{"compound": "intermetallic ScAg₂", "space_group": "I4/mmm", "experiment": "melting point = 1450 K (polycrystal, DTA on heating)", "method": "PBEsol", "N(E) within ~0.2 eV of EF [states/eV per atom]": 0.402, "average band velocity magnitude at EF [10⁵ m/s]": 5.176, "melting temperature [K]": 1440}
{"compound": "purple plague (AuAl₂)", "space_group": "Fm3̄m", "system": "at 3 GPa", "method": "LDA", "N(E) within ~0.2 eV of EF [states/eV per atom]": 0.299, "average band velocity magnitude at EF [10⁵ m/s]": 10.93}